Calculated properties

Ir3W [Pm-3m, no. 221], (111) slab, t_film = 4.5 Å by r2SCAN → specific surface energy 2.5 J/m2
CaMg2PBi [P3m1] by HISS → calculated Eg (direct) 1.539 eV
corundum-type In2O3 [R-3c], Sc substituting for In, 1 in 16 by HSE06 (remark: doubtful: it includes the strain energy of another functional's geometry) → ΔE_sub -5.1 eV
Ni2SnU [Fm-3m, no. 225] by r2SCAN → electronic density of states near the Fermi level (within about 0.2 eV) 0.971 states/eV per atom, mean carrier speed at the Fermi energy 2.208 10⁵ m/s
PbSe2Zn [P4/mmm, no. 123] by HISS → bulk modulus B 60 GPa
Cd3HgSeTe3 [Cm, no. 8], (010) slab, t_film = 11.3 Å by r²SCAN+rVV10 → calculated Eg (direct) 1.272 eV
Ni15SbSn4 [P4/mmm, no. 123], substitutional Bi impurity at the Sn site (site 1 of 2), Bi doping level: 25% by SOGGA (remark: doubtful: the average over energy may be far from the value at the Fermi level itself, and can even change the other way) → electronic density of states near the Fermi level (within about 0.4 eV) 0.672 states/eV per atom
Cu3Ge2Sc3Si [P-62m, no. 189] by PBEsol → average volume per atom 15 Å^3/atom
InLa2Pt3Zn4 [P-4m2, no. 115], neutral Zn-on-Pt antisite defect (8-fold site), supercell of 30 atoms by PBEsol → electronic density of states near the Fermi level (within about 0.4 eV) 0.536 states/eV per atom
LuAgTe2 [P-3m1], (11-20) surface, 10.6 Å film by HSE06 → calculated electronic band gap 1.7 eV
Al4AuBa2In3 [P-4m2, no. 115], neutral In-on-Al antisite defect (site 2 of 3), 30-atom supercell, elemental reference states by PBEsol → formation energy E_f -0.2 eV
AuV [P21/m, no. 11], (100) slab, t_film = 5.5 Å by LDA → vacuum work function 4.7 eV
NSbTi2 [P63/mmc, no. 194], (11-20) slab, t_film = 8.0 Å by r2SCAN → average nearest-neighbor distance 2.224 Å, film thickness (nucleus to nucleus) 7.338 Å, minimum interatomic distance 1.985 Å
Lu3ScCS3 [Amm2] by PET-OMAD-S (machine-learned potential) → S-wave velocity of the polycrystalline material 2.708 km/s, Debye temperature from elastic wave velocities 345.3 K
In2AlBSb4 [Pmm2], Ga substituting for In, 1 in 8 by r²SCAN+SOC → calculated E_gap (HOMO-LUMO) 0.000 eV
GeSc3Te2 [Fddd, no. 70], (001) slab, t_film = 18.0 Å by LDA → electronic density of states near the Fermi level (within about 0.2 eV) 0.476 states/eV per atom
CaIn7Pd2 [I4/mmm, no. 139] by rev-vdW-DF2 → electronic density of states near the Fermi level (within about 0.2 eV) 0.356 states/eV per atom
Mn3Se6V [R3, no. 146], substitutional Co impurity at the Mn site (site 2 of 3), sublattice concentration 1/9 by PBEsol (remark: not the ground state; doubtful) → electronic density of states near the Fermi level (within about 0.4 eV) 0.768 states/eV per atom, spin polarization near the Fermi level -13.87 %, net spin magnetic moment per cell 18.52 μ_B, maximum atom-resolved spin moment 2.928 μ_B
Mo3NbS4Se4 [P-6m2, no. 187] by HSE06+D3(BJ) → electronic density of states near the Fermi level (within about 0.4 eV) 0.179 states/eV per atom
GeSi4Sn3 [Cm, no. 8] by PET-MAD-S 1.6 (machine-learned potential) → average volume per atom 26 Å^3/atom
C2TaZr [P4/nmm, no. 129], (101) slab, t_film = 9.1 Å by r2SCAN → specific surface energy 3.6 J/m2
SnCd2HgS4 [I-4] by LDA (remark: doubtful: the cell and its end members may not have kept one structure) → mixing enthalpy with respect to I-42m SnHg3S4 and I-42m SnCd3S4 0.688 meV/atom
AgGa6Sn [P4/mmm, no. 123] by LDA → electronic density of states near the Fermi level (within about 0.4 eV) 0.370 states/eV per atom
InN2Sc [P3m1, no. 156] by MACE-MPA-0 (machine-learned potential) → bulk modulus B 116 GPa
GaMg3Ni2 [Fd-3m, no. 227], substitutional Ge impurity at the Ga site, sublattice concentration 1/4 by r2SCAN → electronic density of states near the Fermi level (within about 0.4 eV) 0.429 states/eV per atom
SrAuAs [P-6m2] by r2SCAN → lattice parameter along the a axis 4.481 Å, c-axis lattice parameter 12.85 Å
montroydite (HgO) [Pnma, no. 62], substitutional Se impurity at the O site, sublattice concentration 1/16 by M08-HX → calculated width of the largest electronic gap close to EF 4.568 eV, calculated E_gap (HOMO-LUMO) 4.568 eV [experiment: undoped HgO (Pnma): band gap 2.19 eV (powder, photoconductivity)]
AgSSrTe2Y [Cmcm, no. 63] by PET-MAD-S 1.6 (machine-learned potential) → lowest Γ-point phonon frequency excluding acoustic modes (imaginary reported as negative) 50.24 cm^-1
PSb3Te4Y8 [R-3m, no. 166] by r2SCAN → lattice parameter along the a axis 8.647 Å, c-axis lattice parameter 21.37 Å
Ag2GeS4Sr [Pmn21, no. 31], (010) slab, t_film = 13.0 Å by r²SCAN+rVV10 → specific surface energy 0.4 J/m2
Cd3SeTe2 [P63mc, no. 186], substitutional Sb impurity at the Te site (site 2 of 2), sublattice concentration 1/12 by PBEsol (remark: doubtful) → net spin magnetic moment per cell 0.480 μ_B, maximum atom-resolved spin moment 0.099 μ_B
MgO2 [Pa-3, no. 205], substitutional Br impurity at the Mg site, sublattice concentration 1/8 by PET-OMat-S (machine-learned potential) → ΔE_sub 9.1 eV